DFT results

Task: estimate the r²SCAN+rVV10 result for TlLaTiO4 (P4/nmm, No. 129).
Answer: mass per unit volume 7.27 g/cm³, energy above the convex hull of competing phases 28 meV/atom and cohesion energy 6.30 eV per atom

Task: estimate the perturbation theory (r²SCAN) result for CdAlSbSe (I212121, No. 24) (temperature: 600, bands: hse06, carriers: holes, doping: 19).
Answer: ion-clamped dielectric constant passed to AMSET 8.4

Q: What does Boltzmann equation in the hybrid HSE06 give for In6IrO12 (R-3, No. 148) (temperature: 300) (remark: without scattering by spins)?
A: The average κL at 300 K (HSE06, BTE) is 3.59 W m-1 K-1, the min. principal κL (300 K, BTE, HSE06) is 3.20 W m-1 K-1 and the anisotropy factor κ_lat(max)/κ_lat(min) at T = 300 K from the BTE with the HSE06 hybrid functional is 1.37.

Task: estimate the r²SCAN+rVV10 result for niobium trisulphide-HP (P21/m, No. 11).
Answer: ionisation energy of a free-standing layer 5.11 eV, vacuum level difference across the freestanding monolayer 0.00 eV, calculated band gap shift of the free-standing single layer relative to the bulk 0.00 eV, total magnetic moment per area of an isolated single layer 0 μB per nm² and area-normalized exfoliation energy 23.8 meV Å⁻²

Q: What does r²SCAN+rVV10 give for BaCdO2 (Pnma)?
A: The mean atomic volume is 16.7 Å3/atom.
Measurements on it find a volume of 16.86 Å³/atom (diffraction).

Task: estimate the r²SCAN, for the best-conducting or the mean polarisation result for Ta4MoFe (P-3m1, No. 164).
Answer: energy of the first plasmon for the polarisation of highest conductivity or averaged over polarisations 22.32 eV

Q: What does r²SCAN+rVV10, at 300 K with vibrations give for ordered Mg0.75Cd0.25Te (P-4m2, No. 115)?
A: The equilibrium volume at 300 K (r2SCAN + phonons) is 33.87 Å3/atom.

Q: What does r²SCAN give for Er3GaS6 (Cmc21, No. 36)?
A: The electronic dielectric constant is 6.02, the minimum optical phonon frequency at q = 0 is 69 1/cm, the ω_max(Γ) with LO–TO splitting is 387 1/cm and the average polar-mode frequency ⟨ω⟩ is 171 1/cm.